post-perovskite NaZnF3: calculated and measured properties

Bulk modulus
- calculated, r²SCAN: 73.4 GPa
- calculated, MACE-MPA-0 (machine-learned potential): 56.89 GPa
- measured: 69.88 GPa (synchrotron X-ray diffraction in a diamond anvil cell)